DFT results

Within vdW-DF3-opt2, PtS in P42/mmc is found to have a cell length a of 3.493 angstrom and a unit-cell parameter c of 6.134 angstrom. In experiments on it, a = 3.48, c = 6.11 Å (tetragonal, X-ray diffraction).
Within r2SCAN+rVV10, zinc-blende AlAs in F-43m is found to have a cell length a of 5.665 angstrom. Measurements on AlAs (F-43m) find a = 5.662 Å.
Within PBE0, cubic ordered Ba₀.₅Sr₀.₅TiO₃ in #225 is found to have a cell length a of 7.873 angstrom.
Within DFT (PBEsol), daubréelite (iron thiochromite) is found to have a cell length a of 9.695 angstrom. Experiment gives FeCr2S4 (Fd-3m) a = 9.966 Å (daubreeite, spinel type, 298 K, X-ray diffraction).
A15 V₃Ir was studied in revTPSS, where its cell length a equals 4.739 angstrom. Measurements on it find a = 4.785 Å (Cr3Si type).
Within r2SCAN+D4, rhombohedral Sn₄As₃ in #166 is found to have a cell length a of 4.093 angstrom and a unit-cell parameter c of 36.153 angstrom. When it is measured, a = 4.09, c = 36.06 Å (laitakarite type).
Heusler Co₂MnSi in #225 was studied in DFT (LDA), where its cell length a equals 5.507 angstrom. As measured, Co2MnSi (Fm-3m) has a = 5.654 Å.
orthorhombic HoAu₃ in #59 was studied in rev-vdW-DF2, where its cell length a equals 4.994 angstrom, its cell length b equals 6.104 angstrom and its unit-cell parameter c equals 5.106 angstrom. Experiment gives HoAu3 (Pmmn) a = 4.966, b = 6.06, c = 5.086 Å (diffraction, on the paper's own axes).
Within optB86b-vdW, cubic CeRh₃ in #221 is found to have a cell length a of 4.031 angstrom. Experiment gives it a = 4.02 Å (Cu3Au type).
Within MS2, half-Heusler ZrCoSb is found to have a cell length a of 6.040 angstrom. Measurements on it find a = 6.068 Å (MgAgAs type (half-Heusler)).
Within PBE0, α-tetraphosphorus trisulfide (remark: it relaxed far from the starting structure) is found to have a cell length a of 11.159 angstrom, a cell length b of 10.136 angstrom and a unit-cell parameter c of 16.290 angstrom. As measured, it has a = 10.456, b = 9.548, c = 13.625 Å (diffraction, on the paper's own axes).
Within DFT (r2SCAN), tetragonal dinickel boride (Ni₂B) in #140 is found to have a cell length a of 4.932 angstrom. Experimentally, it has a = 4.991, c = 4.247 Å (C16).
kagome-staircase nickel orthovanadate was studied in rev-vdW-DF2, where its cell length a equals 5.872 angstrom, its cell length b equals 11.398 angstrom and its unit-cell parameter c equals 8.186 angstrom. Experimentally, it has a = 5.928, b = 11.384, c = 8.241 Å (orthorhombic kagome staircase, 300 K, Cmca setting, powder XRD, on the paper's own axes).
YAg2 in I4/mmm was studied in RPBE, where its cell length a equals 3.799 angstrom and its unit-cell parameter c equals 9.378 angstrom. When it is measured, a = 3.701, c = 9.201 Å (MoSi2 type).
Within hybrid DFT (HSE06), delta-Y2S3 in P21/m is found to have a cell length a of 10.175 angstrom, a cell length b of 4.031 angstrom, a unit-cell parameter c of 17.566 angstrom and a crystallographic angle β of 98.72 deg.
Within BLYP, tetragonal Nb₅Ga₃ in #140 is found to have a cell length a of 10.488 angstrom and a unit-cell parameter c of 5.155 angstrom. In experiments on Nb5Ga3 (I4/mcm), a = 10.32, c = 5.06 Å (W5Si3 type).
Within HSEsol, orthorhombic Cr₃B₄ in #71 is found to have a cell length a of 2.906 angstrom, a cell length b of 3.091 angstrom and a unit-cell parameter c of 12.850 angstrom. Experimentally, it has a = 2.952, b = 2.986, c = 13.02 Å (diffraction, on the paper's own axes).
Within DFT (r2SCAN), vysotskite (PdS) in P42/m is found to have a cell length a of 6.489 angstrom and a unit-cell parameter c of 6.637 angstrom. Experimentally, it has a = 6.429, c = 6.611 Å (tetragonal, single crystal, X-ray diffraction).
lacunar spinel GaNb₄S₈ was studied in HSEsol, where its cell length a equals 9.893 angstrom. When it is measured, a = 9.985 Å (293 K, diffraction).
Within RPBE, C14 LaOs₂ is found to have a cell length a of 5.406 angstrom and a unit-cell parameter c of 9.337 angstrom. In the lab, it shows a = 5.419, c = 9.083 Å (MgZn2 type (C14)).
Within vdW-DF-cx, AuCd-type MoPt is found to have a cell length a of 4.464 angstrom, a cell length b of 2.725 angstrom and a unit-cell parameter c of 4.921 angstrom. Measurements on MoPt (Pmma) find a = 4.475, b = 2.729, c = 4.914 Å (on the paper's own axes).
orthorhombic Cs₂CdSn₃Se₈ in #19 was studied in DFT (PBE), where its cell length a equals 8.148 angstrom, its cell length b equals 13.722 angstrom and its unit-cell parameter c equals 18.938 angstrom. Experiment gives it a = 7.934, b = 12.734, c = 18.539 Å (293 K, diffraction, on the paper's own axes).
Within revPBE, 1T-nickel ditelluride in #164 is found to have a cell length a of 3.914 angstrom and a unit-cell parameter c of 5.444 angstrom. When it is measured, a = 3.869, c = 5.308 Å (melonite, cadmium iodide type).
cubic calcium zirconium oxide was studied in SCAN, where its cell length a equals 4.109 angstrom. Experiment gives it a = 4.02 Å (diffraction).
permingeatite (Cu₃SbSe₄) was studied in LAK, where its cell length a equals 5.775 angstrom and its unit-cell parameter c equals 11.538 angstrom. Experiment gives it a = 5.654, c = 11.256 Å (tetragonal).
Within r2SCAN+D3, tetragonal Pb₄Ga₄GeS₁₂ in #114 is found to have a cell length a of 12.674 angstrom and a unit-cell parameter c of 6.118 angstrom. Measurements on it find a = 12.673, c = 6.128 Å (293 K, diffraction).
Within r2SCAN+D4, monoclinic Na₂Zn₃(SeO₃)₄ in #15 is found to have a cell length a of 12.010 angstrom, a cell length b of 6.687 angstrom, a unit-cell parameter c of 14.489 angstrom and a crystallographic angle β of 90.44 deg.
Within RPBE, Cs2In2(Te4O10)(TeO3)2 in P-1 is found to have a cell length a of 5.960 angstrom, a cell length b of 8.439 angstrom, a unit-cell parameter c of 11.673 angstrom, a unit cell angle ∠(b, c) of 78.79 deg, a crystallographic angle β of 89.90 deg and a lattice angle γ of 73.54 deg.
Within r2SCAN+rVV10, Heusler Co₂TiAl is found to have a cell length a of 5.805 angstrom. In the lab, it shows a = 5.847 Å.
Within revTPSS, tetragonal lanthanum copper oxysulfide (LaCuOS) in #129 is found to have a cell length a of 3.965 angstrom and a unit-cell parameter c of 8.410 angstrom. As measured, it has a = 4, c = 8.53 Å.
orthorhombic BaAg₂SnS₄ in #23 was studied in vdW-DF2, where its cell length a equals 7.076 angstrom, its cell length b equals 7.581 angstrom and its unit-cell parameter c equals 8.397 angstrom. As measured, it has a = 6.854, b = 7.127, c = 8.117 Å (diffraction, on the paper's own axes).
eulytite (bismuth orthosilicate) was studied in DFT (PBE), where its cell length a equals 10.457 angstrom. In the lab, Bi4Si3O12 (I-43d) shows a = 10.278 Å (diffraction).